When trigonal Ga2BP3 [P3m1] (-1.5% biaxial strain in the (0001) plane) is calculated with MS2, the strain energy E_s is 5.684 meV/atom and the mean biaxial stress (tension positive) is -3.470 GPa.
When tetragonal Li7O2Cl3 [I4/mmm] (at 3 GPa) is calculated with r2SCAN, the average volume per atom is 12 Å³ per atom.
We ran PBEsol on tetragonal LaCoP [I41md] (-1.6% biaxial strain in the (001) plane) and found that its density of states within about 0.2 eV of the Fermi energy is 0.943 states/eV per atom, its strain energy E_s is 5.482 meV/atom and its mean biaxial stress (tension positive) is -3.151 GPa.
When NaMg4SbBi2 [P4/mmm] is calculated with r2SCAN, the average volume per atom is 30 Å³ per atom.
We ran LDA on La3RhZn2 [P4/mmm] and found that its density of states within about 0.4 eV of the Fermi energy is 0.919 states/eV per atom.
When orthorhombic PtPd2 [Cmcm] (-4.5% uniaxial strain along [001]) is calculated with rev-vdW-DF2, the average volume per atom is 15 Å³ per atom.
We ran HSE06 on tetragonal platinum(II) sulfide and found that its calculated lowest direct bandgap is 1.773 eV. Experimentally, it has an optical gap of 0.8 eV (298 K).
We ran PBEsol on ZrSi2-type hafnium digermanide (-4.5% biaxial strain in the (010) plane, other dimensions held) and found that its lowest optical phonon frequency at Γ (imaginary shown as negative) is 94.43 cm-1.
We ran GW (G₀W₀@PBE) on trigonal ordered In0.5Ga0.5P [P3m1] and found that its calculated band-gap energy is 1.3 eV. Experimentally, In0.5Ga0.5P (phase not stated) has a band gap of 1.86 eV (lattice-matched to GaAs; varies with ordering).
When Al4NAs3 [Amm2] (+1% biaxial strain in the (010) plane) is calculated with PET-OMAD-S (machine-learned potential), the lowest optical phonon frequency at Γ (imaginary shown as negative) is 46.31 cm-1.
When tetragonal AgAuAl2Se4 [I-4] is calculated with LDA (remark: doubtful: it includes the strain energy of another functional's geometry), the heat of formation is -0.5 eV/atom.
When orthorhombic RhPdAg4 [Pmmm] is calculated with HSE06, the average volume per atom is 17 Å³ per atom.
When monoclinic SiC (silicon carbide) [C2/m] (-1.2% uniaxial strain along [100]) is calculated with OFR2, the strain energy E_s is 2.190 meV/atom and the tension-positive uniaxial stress is -4.982 GPa.
We ran MACE-MPA-0 (machine-learned potential) on Ta8Si3C [P422] and found that its average volume per atom is 16 Å³ per atom.
When orthorhombic Ca2MnO3 [Immm] is calculated with r2SCAN, the density ρ is 3.995 g/cm³, the nearest-neighbor distance averaged over all atoms is 2.048 Å, the a is 3.313 Å, the lattice parameter b is 3.785 Å, the c lattice constant is 12.14 Å and the mean Mn-site bond distance (CN = 4) is 1.920 Å.
We ran optB86b-vdW on orthorhombic Ta2TiN3 [Amm2] and found that its density of states within about 0.2 eV of the Fermi energy is 0.512 states/eV per atom.
We ran PBEsol on ilmenite-type magnesium metagermanate (-1% uniaxial strain along [0001]) and found that its calculated band-gap energy is 3.9 eV. As measured, unstrained MgGeO3 (Pbca) has an optical gap of 5.68 eV (polycrystal, 295 K, diffuse reflectance).
We ran PBEsol on Ni3Sn-type La3Al [P63/mmc] and found that its average volume per atom is 29 Å³ per atom.
We ran MACE-MPA-0 (machine-learned potential) on tetragonal Fe5SiAs [P4/mmm] (remark: doubtful: it relaxed to a cell whose proportions differ from the given one's by over 8%) and found that its bulk modulus B is 144 GPa.
When MgAg2In [Fm-3m] is calculated with AM05, the calculated band-gap energy is 0.0 eV.
We ran MACE-MPA-0 (machine-learned potential) on trigonal CsAu3Te2 [P-3m1] (remark: doubtful: it relaxed to a cell whose proportions differ from the given one's by over 8%) and found that its modulus of rigidity (Hill average) is 3.52 GPa, its VRH Young's modulus is 9.60 GPa, its c11 is 20.92 GPa, its c12 is 12.55 GPa, its c13 is 8.91 GPa and its c33 is 11.49 GPa.
We ran mBEEF on SnHfO3 [R3m] (-1.5% biaxial strain in the (0001) plane) and found that its strain energy E_s is 6.565 meV/atom and its mean biaxial stress (tension positive) is -4.619 GPa.
We ran HSE06 on rhombohedral Cd2Hg5Te7 [R3m] (on the lattice of Mg2Hg5Te7) and found that its calculated band-gap energy is 0.2 eV.
When tetragonal Ga4GeSb2Te [I-42m] is calculated with PBEsol, the average volume per atom is 27 Å³ per atom.